Calculated properties

## Ba2PrGaS5 [Ima2]
the study of doping limits (r2SCAN, against HSE06's band edges) results
VBM-referenced Fermi energy at the hole-doping limit: 0.86 eV
n-type doping limit below the conduction band minimum: 1.03 eV

## calcium monoaluminate(101) surface [P21/m]
DFT (r2SCAN) results
surface energy per unit area: 1.2 J/m2

## YB2C2 [P4/mbm], (101) surface
r2SCAN+rVV10 results
surface energy per unit area: 2.1 J/m2

## spinel copper thiochromite
DFT (r2SCAN) results
formation enthalpy: -0.9 eV per atom

## Hf2GeN [P63/mmc], (10-11) surface
DFT (r2SCAN) results
work function: 3.7 eV

## Mg2CdS3 [Cmc21]
a hybrid's calculation of manganese's light (HSE06 ΔSCF on r2SCAN+U's structure, scaled to measurement) results
Mn²⁺ emission energy: 2.199 eV

## copper(II) tetracyanidoborate [C2/m]
r2SCAN+rVV10 results
remark: the magnetic order is undecided
site magnetic moment (max.): 0.75 μ_B
μ_0M_s: 0.04 T
E(lowest non-FM order) − E(FM): 0.0 meV per magnetic atom

## CdInAlO4 [Cmcm]
G0W0 with the Bethe-Salpeter equation (from r2SCAN) results
lowest direct exciton energy (G0W0+BSE): 3.27 eV
computed exciton binding energy included in the optical gap: 0.26 eV

## La10Bi8O27 [P1]
DFT (r2SCAN) results
D_calc: 7.10 g/cm³
ΔE vs. competing phases: 3 meV atom⁻¹
energy of cohesion: 5.65 eV per atom

## Ca2BiFeS5 [Pnma]
r2SCAN+rVV10 results
elastic shear modulus: 18 GPa
E-modulus: 46 GPa

## BaNi2(AsO4)2 [R-3]
r2SCAN+U results
formation enthalpy: -1.8 eV per atom

## ferroelectric lithium metaniobate(11-20) surface
r2SCAN+rVV10 results
surface energy per unit area: 1.4 J/m2

## calcium gallogermanate [C2]
DFT (r2SCAN) results
electronic contribution to the dielectric constant from r2SCAN: 3.32

## CoNi7Si8(110) surface [P-1], spin-paired calculation
DFT (r2SCAN) results
surface energy per unit area: 2.0 J/m2

## orthorhombic Sb2Se3 [Pnma]
r2SCAN+D4 results
magnetic moment: 0.0 μB per atom

## huntite (CaMg3(CO3)4)
hybrid DFT (HSE06) results
computed minimum vertical gap between the valence and conduction bands: 7.04 eV

## Ba5Pa3Te12 [P-62m]
DFT (r2SCAN) results
average volume per atom: 40 Å³/atom

## Sr11Lu24HgO48 [Imm2]
DFT (r2SCAN) results
magnetic moment: 0.0 μB per atom

## Ni2MnTe3 [Pmmn]
r2SCAN+rVV10 results
average volume per atom: 22 Å³/atom

## Zn3WO6 [R3]
r2SCAN+rVV10 results
bulk modulus B_0: 156 GPa

## zinc telluride [F-43m], spin-paired calculation
r2SCAN+rVV10 results
D_calc: 5.70 g/cm³
energy of cohesion: 2.63 eV per atom
lab value: ZnTe (F-43m): cohesive energy 2.25 eV per atom (298 K); ZnTe (cubic, F-43m): density 5.636 g/cm³ (single crystal, 298 K)

## AgAu4Sn [C2/m]
DFT (r2SCAN) results
average volume per atom: 18 Å³/atom

## alpha-anhydrous cadmium sulfate(010) surface
r2SCAN+rVV10 results
surface energy per unit area: 0.6 J/m2

## CsAs2Te4 [P1]
DFT (r2SCAN) results
average volume per atom: 40 Å³/atom